Calculated properties

Formula & Space group & System & Theory & Result & lab value \\
\hline
InFe$_{2}$O$_{4}$(20$\bar{1}$) surface & P2/c & O-terminated, with Fe, O, O, In, O, Fe and O beneath, from the bulk band edges & r2SCAN & valence band maximum below the vacuum level 4.71 eV & - \\
perovskite TiYO$_{3}$ & Pnma & - & r2SCAN & magnetisation μ$_{0M}$ 0.20 T & saturation moment per atom 0.16 μB (orthorhombic GdFeO3-type perovskite, single crystal, magnetometry) \\
ZrSiO4 & I41/amd & Cl on O's site, in the growth that favours it most & r²SCAN with HSE06 band edges & defect formation energy with E$_{F}$ halfway between the VBM and CBM 2.11 eV & - \\
La4SiO8 & Pnma & interstitial H, in the growth that favours it most & r²SCAN with HSE06 band edges & E$_{f}$(q = +1, E$_{F}$ = E$_{VBM}$) -1.80 eV; E$_{f}$(q = -1, E$_{F}$ = E$_{VBM}$) 4.80 eV & - \\